First-principles data

* PtAu2In (I-4m2, tetragonal): DFT (PBEsol) average volume per atom 17.1 Å^3/atom
* Mo7Ag (P4/mmm, tetragonal): EAM (force field) average volume per atom 15.9 Å^3/atom
* Ba2SrW2O9 (R-3m, rhombohedral): DFT-LDA average volume per atom 13.2 Å^3/atom
* TiAu2 (I4/mmm, tetragonal): SCAN+rVV10 average volume per atom 16.3 Å^3/atom; vs experiment: volume 16.74 Å³/atom (diffraction)